Tm$_{2}$OS$_{2}$ [P2$_{1}$/c] by G0W0 from r²SCAN (remark: 4f levels left out) -> calculated band gap by G0W0 4.24 eV
chalcopyrite MgSiAs2 [I-42d], against: water by G0W0 from r²SCAN -> calculated band gap by G0W0 2.09 eV [expt.: optical gap 1.83 eV (at an unstated temperature)]
TiSnO$_{2}$F$_{4}$ [P$\bar{1}$] by G0W0 from r²SCAN -> calculated band gap by G0W0 6.28 eV
Pb$_{3}$Zr$_{2}$TiO$_{12}$ [P2/c] by G0W0 from r²SCAN -> calculated band gap by G0W0 3.29 eV